Simulation summary

[GGA-PBE] Ni3PdGe2Si2 [Pm], -2% axial strain in the [100] direction: unit-cell edge length a = 5.290 Å, b = 3.480 Å, c lattice constant = 5.929 Å, theoretical density = 7.362 g cm⁻³, ⟨d_NN⟩ = 2.345 Å, smallest first-neighbour distance of nickel = 2.308 Å
[rev-vdW-DF2] 2H-MoTe2 [P63/mmc], ε_biax = -2% in the (0001) plane: unit-cell edge length a = 3.463 Å, c lattice constant = 14.21 Å, theoretical density = 7.899 g cm⁻³, ⟨d_NN⟩ = 2.719 Å, smallest first-neighbour distance of tellurium = 2.719 Å, maximum distance from Te to its first-shell neighbors = 2.719 Å; vs expt.: unstrained MoTe2 (2H, P63/mmc): a = 3.519, c = 13.964 Å (slightly Te-deficient, MoTe2-x with x 0.01-0.1); unstrained MoTe2 (P63/mmc): density = 7780 kg/m³
[GGA-PBE] SnHfS4, freestanding sheet: unit-cell edge length a = 3.664 Å, b = 6.440 Å, ⟨d_NN⟩ = 2.565 Å, geometric thickness (center to center of the outermost atoms) = 2.927 Å
[GGA-PBE] MoWO6 [P4mm], -2.4% biaxial strain in the (001) plane: unit-cell edge length a = 5.203 Å, c lattice constant = 4.270 Å, theoretical density = 5.399 g cm⁻³, ⟨d_NN⟩ = 1.801 Å, smallest first-neighbour distance of tungsten = 1.743 Å, maximum distance from W to its first-shell neighbors = 1.889 Å
[PBE+D3(BJ)] NbWMo2Se8 [Pmm2], +1.6% biaxial strain in the (010) plane: unit-cell edge length a = 3.370 Å, b = 12.54 Å, c lattice constant = 5.838 Å, theoretical density = 7.408 g cm⁻³, ⟨d_NN⟩ = 2.549 Å, smallest first-neighbour distance of molybdenum = 2.546 Å
[GGA-PBEsol] AlMnLa2O6 [P4/mmm], pressure: 4 GPa: unit-cell edge length a = 3.791 Å, c lattice constant = 7.522 Å, theoretical density = 6.999 g cm⁻³, ⟨d_NN⟩ = 2.036 Å, smallest first-neighbour distance of manganese = 1.896 Å, maximum distance from Mn to its first-shell neighbors = 1.911 Å
[GGA-PBEsol] MgCd3Se3Te [P3m1]: unit-cell edge length a = 4.364 Å, c lattice constant = 14.24 Å, theoretical density = 5.135 g cm⁻³, ⟨d_NN⟩ = 2.636 Å, smallest first-neighbour distance of tellurium = 2.733 Å, maximum distance from Te to its first-shell neighbors = 2.804 Å
[r²SCAN] Al2PSb [P3m1], -0.5% axial strain in the [11-20] direction: unit-cell edge length a = 4.102 Å, c lattice constant = 6.792 Å, theoretical density = 3.480 g cm⁻³, ⟨d_NN⟩ = 2.454 Å, smallest first-neighbour distance of antimony = 2.588 Å, maximum distance from Sb to its first-shell neighbors = 2.665 Å
[PBE+D3(BJ)] ZrHf3S8 [C2/m], +3% axial strain in the [001] direction: unit-cell edge length a = 23.80 Å, b = 3.591 Å, c lattice constant = 6.433 Å, theoretical density = 5.554 g cm⁻³, ⟨d_NN⟩ = 2.543 Å, smallest first-neighbour distance of hafnium = 2.537 Å
[r²SCAN] In3P2As [Pmm2], ε_biax = +2% in the (001) plane: unit-cell edge length a = 4.309 Å, b = 12.93 Å, c lattice constant = 5.832 Å, theoretical density = 4.918 g cm⁻³, ⟨d_NN⟩ = 2.589 Å, smallest first-neighbour distance of arsenic = 2.637 Å
[r²SCAN] WTiO5 [Pmn21]: unit-cell edge length a = 3.792 Å, b = 3.873 Å, c lattice constant = 12.58 Å, theoretical density = 5.604 g cm⁻³, ⟨d_NN⟩ = 1.810 Å, smallest first-neighbour distance of oxygen = 1.704 Å
[GGA-PBE] NbTi4Zr2N7 [R-3m], ε_biax = +1% in the (0001) plane: unit-cell edge length a = 3.127 Å, c lattice constant = 52.67 Å, theoretical density = 6.309 g cm⁻³, ⟨d_NN⟩ = 2.188 Å, smallest first-neighbour distance of zirconium = 2.251 Å, maximum distance from Zr to its first-shell neighbors = 2.261 Å
[GGA-PBE] LaBa2SbO6 [R-3], ε_biax = -1% in the (0001) plane: unit-cell edge length a = 6.123 Å, c lattice constant = 15.11 Å, theoretical density = 6.408 g cm⁻³, ⟨d_NN⟩ = 2.202 Å, smallest first-neighbour distance of barium = 2.750 Å, maximum distance from Ba to its first-shell neighbors = 2.750 Å
[GGA-PBEsol] SnS [Pnma], -2% axial strain in the [001] direction: unit-cell edge length a = 11.17 Å, b = 4.018 Å, c lattice constant = 4.142 Å, theoretical density = 5.388 g cm⁻³, ⟨d_NN⟩ = 2.621 Å, smallest first-neighbour distance of tin = 2.621 Å; vs expt.: SnS (Pnma): a = 11.32, b = 4.05, c = 4.242 Å (diffraction, on the paper's own axes); unstrained SnS (herzenbergite, Pnma): density = 5.22 g/cm³
[GGA-PBEsol] Li3BN2 [I41/amd]: unit-cell edge length a = 6.568 Å, c lattice constant = 10.19 Å, theoretical density = 1.802 g cm⁻³, ⟨d_NN⟩ = 1.690 Å; vs expt.: a = 6.6, c = 10.35 Å (powder XRD); Li3BN2 (α, tetragonal, P42212): density = 1.747 g/cm³ (calculated from X-ray cell)
[GGA-PBEsol] SnSiO4 [Pmn21], ε_biax = -0.75% in the (100) plane: unit-cell edge length a = 2.979 Å, b = 9.036 Å, c lattice constant = 4.396 Å, theoretical density = 5.916 g cm⁻³, ⟨d_NN⟩ = 1.854 Å, smallest first-neighbour distance of tin = 2.003 Å
[GGA-PBEsol] Ni2La2I [P-6m2]: unit-cell edge length a = 4.062 Å, c lattice constant = 8.697 Å, theoretical density = 6.977 g cm⁻³, ⟨d_NN⟩ = 2.817 Å; vs expt.: a = 4.139, c = 8.814 Å (296 K, X-ray diffraction)
[GGA-PBEsol] ZrSiC2 [R3m], ε_biax = +2.4% in the (0001) plane: unit-cell edge length a = 3.363 Å, c lattice constant = 16.65 Å, theoretical density = 4.380 g cm⁻³, ⟨d_NN⟩ = 1.982 Å, smallest first-neighbour distance of carbon = 1.890 Å, maximum distance from C to its first-shell neighbors = 2.127 Å
[GGA-PBE] BiCuH4 [Cmmm] (remark: doubtful): unit-cell edge length a = 6.385 Å, b = 7.161 Å
[r²SCAN] ZnCd2NiMg2 [F222]: unit-cell edge length a = 5.349 Å, b = 8.665 Å, c lattice constant = 18.41 Å, theoretical density = 6.187 g cm⁻³, ⟨d_NN⟩ = 2.639 Å, smallest first-neighbour distance of cadmium = 2.692 Å
[r²SCAN] Ga3PdSr [Cmcm]: unit-cell edge length a = 6.429 Å, b = 10.42 Å, c lattice constant = 6.012 Å, theoretical density = 6.649 g cm⁻³, ⟨d_NN⟩ = 2.671 Å, smallest first-neighbour distance of palladium = 2.515 Å
[GGA-PBEsol] Cd2Y2KCsN4 [I-42m], ε_biax = +1.6% in the (001) plane: unit-cell edge length a = 5.992 Å, c lattice constant = 13.18 Å, theoretical density = 4.425 g cm⁻³, ⟨d_NN⟩ = 2.455 Å, smallest first-neighbour distance of potassium = 3.141 Å, maximum distance from K to its first-shell neighbors = 3.210 Å
[GGA-PBE] Rh4CuZnO8 [F-43m], ε_biax = -3.6% in the (111) plane: unit-cell edge length a = 8.535 Å, theoretical density = 7.171 g cm⁻³, ⟨d_NN⟩ = 2.011 Å, smallest first-neighbour distance of zinc = 1.985 Å, maximum distance from Zn to its first-shell neighbors = 2.010 Å
[PBE+U] Cs3RbFe2O5 [C2/c]: unit-cell edge length a = 7.427 Å, b = 18.22 Å, c lattice constant = 7.826 Å, conventional unit-cell parameter β = 106.1 deg
[r2SCAN+D3(BJ)] MoWNbS6 [Cm], ε_biax = +3% in the (010) plane: unit-cell edge length a = 12.56 Å, b = 3.208 Å, c lattice constant = 9.882 Å, theoretical density = 5.439 g cm⁻³, ⟨d_NN⟩ = 2.419 Å, smallest first-neighbour distance of molybdenum = 2.413 Å
[r²SCAN] GeSc2Se2Te2 [I-4m2], ε_biax = -1.6% in the (001) plane: unit-cell edge length a = 5.581 Å, c lattice constant = 11.62 Å, theoretical density = 5.282 g cm⁻³, ⟨d_NN⟩ = 2.777 Å, smallest first-neighbour distance of tellurium = 2.791 Å, maximum distance from Te to its first-shell neighbors = 2.952 Å
[GGA-PBE] chalcopyrite ZnGeP2 [I-42d]: unit-cell edge length a = 5.496 Å, c lattice constant = 10.83 Å, theoretical density = 4.059 g cm⁻³, ⟨d_NN⟩ = 2.363 Å; vs expt.: a = 5.465, c = 10.771 Å (chalcopyrite, 298 K), density = 4.17 g/cm³ (chalcopyrite)
[GGA-PBE] type-VIII clathrate Si, pressure: 0.5 GPa: unit-cell edge length a = 10.08 Å, theoretical density = 2.094 g cm⁻³, ⟨d_NN⟩ = 2.352 Å, smallest first-neighbour distance of silicon = 2.346 Å, maximum distance from Si to its first-shell neighbors = 2.410 Å, volumetric change = -0.617 %; vs expt.: Si (phase not stated) at ambient pressure: density = 2.33 g/cm³ (77 K)
[GGA-PBE] AlScBi2O6 [P4/mmm], pressure: 6 GPa: unit-cell edge length a = 3.922 Å, c lattice constant = 7.699 Å, theoretical density = 8.215 g cm⁻³, ⟨d_NN⟩ = 2.060 Å, smallest first-neighbour distance of bismuth = 2.702 Å, maximum distance from Bi to its first-shell neighbors = 2.795 Å
[GGA-PBEsol] RbKFBr [Pmmm]: unit-cell edge length a = 3.796 Å, b = 4.930 Å, c lattice constant = 5.674 Å, theoretical density = 3.495 g cm⁻³, ⟨d_NN⟩ = 3.111 Å, smallest first-neighbour distance of potassium = 3.111 Å
[r²SCAN] Si6GeC5 [P31m]: unit-cell edge length a = 5.556 Å, c lattice constant = 5.276 Å, theoretical density = 3.546 g cm⁻³, ⟨d_NN⟩ = 1.938 Å, smallest first-neighbour distance of silicon = 1.877 Å, maximum distance from Si to its first-shell neighbors = 1.973 Å
[GGA-PBE] W3TaO8 [Pmmm], ε_biax = -2.25% in the (100) plane: unit-cell edge length a = 2.804 Å, b = 6.901 Å, c lattice constant = 6.918 Å, theoretical density = 10.67 g cm⁻³, ⟨d_NN⟩ = 1.968 Å, smallest first-neighbour distance of tungsten = 1.956 Å